Computed values

CrCdTlCl6 (11-20) (P312), 9.7 Å thin film by HSE12 -> electron affinity χ 4.79 eV
Pb8PdAg (C222) by PET-OMAD-S (machine-learned potential) -> formation energy per atom -0.04 eV atom⁻¹
Sr2As (1 0 0) (I4/mmm), 7.1 Å thin film by r2SCAN -> mean nearest-neighbour distance 3.214 angstrom, slab thickness between the outermost nuclei 6.099 angstrom, shortest interatomic contact 2.984 angstrom
YLa4Mg3 (1 1 0) (P4/mmm), 8.2 Å thin film by PBEsol -> work function Φ 3.19 eV
Sn2Pd2La (0 1 0) (C2/m), 10.2 Å thin film by vdW-DF-C09 -> density of states within about 0.2 eV of the Fermi energy 0.623 states/eV per atom
Pd3Mg2Sb, (11-20)-oriented slab, roughly 9 angstroms thick, using the ordered phase's crystallographic axes, outermost magnesium atoms replaced by cadmium by HSE06 -> calculated band gap 0.00 eV
IrMoTi3 (Cmcm) by PBEsol -> formation energy per atom -0.53 eV atom⁻¹
CoMn4Ti5 (1 1 0) (P4/mmm), 4.2 Å thin film by SevenNet-l3i5 (machine-learned potential) -> surface energy 2.07 J/m^2
NiRuTa2Si2 (R3m), neutral Si vacancy defect (4-fold site), 24-atom supercell, elemental reference states by PBEsol -> E_form 4.57 eV
MoWS3Se (Pmc21), two-dimensional structure, 1 layer thick by mTASK (remark: doubtful) -> ionisation energy 5.85 eV
Ca2ScAgTe4 (P2/m), Cu substituting for Ca (site 2 of 2), 1 in 8 by HSE06 (remark: doubtful: it includes the strain energy of another functional's geometry) -> substitutional energy 4.07 eV
Ga4Y3La (P4/mmm) by LDA -> density of states within about 0.4 eV of the Fermi energy 0.551 states/eV per atom
tetragonal perovskite HfSrO3, Sr-site vanadium, 1/8 substitution by HSE06 (remark: doubtful) -> calculated maximum gap around the Fermi energy 3.507 eV; vs experiment: undoped HfSrO3 (cubic perovskite, Pm-3m): band gap = 6.1 eV
La5Sb3Br (P63/mcm), neutral Br vacancy defect, 36-atom supercell, elemental reference states by PBEsol -> E_form 3.32 eV
Au4Si (1 1 0) (C2221), 14.0 Å thin film by LDA (remark: doubtful: it includes the strain energy of another functional's geometry) -> surface energy 1.34 J/m^2
Fe8Co (I4/mmm), neutral Fe vacancy (next to 8 Fe), 27-atom cell, Fe-rich by GAM (remark: doubtful: it includes the strain energy of another functional's geometry) -> E_form 2.62 eV
SrNi2Ga2 (Fddd), (001) surface, 9.4 Å film by PBEsol -> work function Φ 3.69 eV
VNbTi (1 1 0) (P4/nmm), 8.9 Å thin film by PBEsol -> surface energy 2.21 J/m^2
SnPd3 (I4/mmm) by rev-vdW-DF2 -> density of states within about 0.2 eV of the Fermi energy 0.350 states/eV per atom, Fermi velocity averaged over the Fermi surface 7.877 10⁵ m/s
SnAl2Zr5 (Fmmm), Zr-site Ti (14-fold site), 1/20 substitution by PET-OMAD-S (machine-learned potential) -> substitutional energy 0.27 eV
Rb2TcCl6 (Fm-3m) by PBEsol -> density of states within about 0.4 eV of the Fermi energy 0.845 states/eV per atom
Hg6Mg4Te5S3Se2 (C2) by HSE06 -> volumetric mass density 6.054 g/cc, mean nearest-neighbour distance 2.622 angstrom, unit-cell parameter a 6.249 angstrom, b lattice parameter 30.80 angstrom, lattice constant c 6.249 angstrom, interaxial angle β in the conventional cell 90.15 °
Cu8AuNi2 (0 0 1) (C2/m), 16.5 Å thin film by r²SCAN+rVV10 (remark: doubtful: it includes the strain energy of another functional's geometry) -> surface energy 2.55 J/m^2
Ba3As2P (P-62m), neutral O interstitial, 36-atom cell, from the pure elements by r²SCAN+D4 -> E_form -3.37 eV
CdNaAs (0 0 1) (Pnma), 16.0 Å thin film by SG4 -> work function Φ 3.12 eV
ordered Al0.5Ga0.5 (R-3m), neutral H interstitial, biaxially strained by -1.5% in the (0001) plane ({111} in cubic notation), cell of 32 atoms by HISS -> density of states within about 0.4 eV of the Fermi energy 0.329 states/eV per atom
HfZn2O4 (Pbam), Hf-site Nb, 1/4 substitution by PBEsol (remark: doubtful: two programs disagree under PBEsol) -> substitutional energy 3.19 eV
Hf2Ni12P7 (P-6) by HSE06 -> density of states within about 0.4 eV of the Fermi energy 0.261 states/eV per atom
AgRa2ReS4O2 (I4/mmm) by r2SCAN -> volumetric mass density 6.761 g/cc, mean nearest-neighbour distance 2.438 angstrom, unit-cell parameter a 7.018 angstrom, lattice constant c 9.040 angstrom, average distance from O to the nearest atom 1.798 angstrom, average distance from S to the nearest atom 2.436 angstrom
CoFe3 (P4/nmm), neutral Co vacancy defect, 32-atom supercell, Co-rich conditions by PBEsol -> E_form 2.13 eV
Mn2O3 (Ia-3) by rMGGAC -> largest atomic spin magnetic moment 3.888 μ_B; vs experiment: Mn2O3 (Pbca): ordered moment = 3.3 μB (for Mn, 2 K, neutron powder diffraction)
AlTi3C (R-3m), Al-site Cd, 1/7 substitution by r²SCAN+SOC (remark: doubtful: it includes the strain energy of another functional's geometry) -> substitutional energy 0.56 eV